First-principles data

Experimentally, unstrained Al2S3 (α, P61) has a band gap of 4.1 eV (300 K). When alpha-Al2S3 (space group P61) (+2% biaxial strain in the (0001) plane, other dimensions held) is calculated with r2SCAN, the theoretical min. direct gap is 3.715 eV.
Measurements on unstrained HgGa2S4 (thiogallate, I-4) find a smallest direct gap of 2.84 eV (300 K, optical). We ran GW (G0W0@PBE) on HgGa2S4 (space group I-4) (on the lattice of HgGa2Se4) and found that its theoretical min. direct gap is 2.142 eV.
When dilithium oxide (space group Fm-3m, #225) is calculated with HSE06@PBE, the theoretical min. direct gap is 6.874 eV.
Experiment gives unstrained GaPO4 (P3121) a band gap of 7.1 eV. We ran LDA on GaPO4 (space group I-4) (+2.4% uniaxial strain along [110]) and found that its theoretical min. direct gap is 4.951 eV.
When Cd1 Mg1 O4 Pb2 (space group Pm, #6) is calculated with r2SCAN+rVV10, the theoretical min. direct gap is 2.438 eV.
When ordered Ge0.25Si0.75O2 (space group C2/m, #12) (under an applied pressure of 2 GPa) is calculated with HSE06@PBE, the theoretical min. direct gap is 6.017 eV.
When In2PAs (space group Cm) is calculated with PBEsol (remark: doubtful: the gap is so narrow that the bands may be crossed or inverted), the theoretical min. direct gap is 0.053 eV.
We ran HSE06@PBE on LaYAl2O6 (space group I-42m) (-0.5% biaxial strain in the (001) plane) and found that its theoretical min. direct gap is 5.381 eV.